Simulation summary

| Compound | Space group | Case | expt. | Functional | Remark | Atomic volume [A^3/atom] |
|---|---|---|---|---|---|---|
| monoclinic W$_{7}$Mo | No. 12 | - | - | PBE | - | 16.1 |
| hexagonal CoAg$_{3}$ | No. 187 | under biaxial strain of +2% in the (0001) plane | - | MACE-MPA-0 (machine-learned potential) | - | 16.8 |
| HfZrGe2O8 | Pmmm | - | - | r2SCAN | - | 11.2 |
| trigonal Be$_{2}$Cd$_{2}$HgSe$_{5}$ | No. 156 | - | - | PBE | - | 24.7 |
| TiNb | Cmmm | - | - | PBEsol | - | 17.0 |
| monoclinic In$_{4}$GaAlSb$_{6}$ | No. 8 | uniaxially strained by +1% along [100] | - | PBEsol | - | 32.8 |
| monoclinic In$_{3}$SbSe$_{3}$Te$_{3}$ | No. 6 | - | - | PBE+D3(BJ) | - | 27.8 |
| sidorenkite (Na$_{3}$MnCPO$_{7}$) | - | - | volume = 12.01 Å³/atom (300 K, diffraction) | PBEsol | - | 11.9 |
| rhombohedral Sc$_{3}$GaH$_{12}$ | No. 166 | - | - | r2SCAN | - | 16.1 |
| tetragonal HfNbNi$_{2}$ | No. 123 | at 3 gigapascals | - | PBEsol | - | 14.5 |
| orthorhombic zinc silicon nitride | - | - | - | LDA | - | 10.0 |
| rhombohedral MnB$_{2}$VO$_{6}$ | No. 148 | - | - | vdW-DF-C09 | - | 8.9 |
| trigonal AuCuSn$_{2}$ | No. 164 | under biaxial strain of -1.6% in the (10-10) plane | - | PBE | - | 21.2 |
| monoclinic SnSi$_{3}$O$_{8}$ | No. 10 | uniaxially strained by +1.5% along [001] | - | rigid-ion Morse (force field) | - | 9.2 |
| wurtzite boron nitride | - | uniaxially strained by +1% along [1-100] | unstrained BN (F-43m): volume = 5.91 Å³/atom (diffraction) | LDA | - | 5.8 |
| tetragonal RbPbI$_{2}$Br | No. 123 | - | - | PBEsol | - | 45.8 |
| WC-type niobium mononitride | No. 187 | - | volume = 10.44 Å³/atom (diffraction) | PBE | - | 11.1 |
| tetragonal MgZnO$_{2}$ | No. 123 | uniaxially strained by -0.8% along [110] | - | rigid-ion Morse (force field) | - | 9.3 |
| In4Al2B2Sb3As5 | Amm2 | - | - | MACE-MPA-0 (machine-learned potential) | - | 25.8 |
| CdZn3S4 | P3m1 | - | - | PET-OMat-S+D3(BJ) (machine-learned potential) | - | 20.8 |
| tetragonal perovskite BTO | - | - | volume = 12.85 Å³/atom (diffraction) | rigid-ion Morse (force field) | doubtful | 12.8 |
| cubic Ba$_{2}$ZrSnO$_{6}$ | No. 225 | - | - | PET-OMat-S (machine-learned potential) | - | 14.9 |
| oP10-iron tetraboride | - | at 5 gigapascals | FeB4 (Pnnm) at ambient pressure: volume = 7.28 Å³/atom (diffraction) | r2SCAN | - | 7.0 |
| orthorhombic lithium chromium titanate | No. 74 | under biaxial strain of +2.4% in the (010) plane | - | MACE-MPA-0 (machine-learned potential) | - | 11.1 |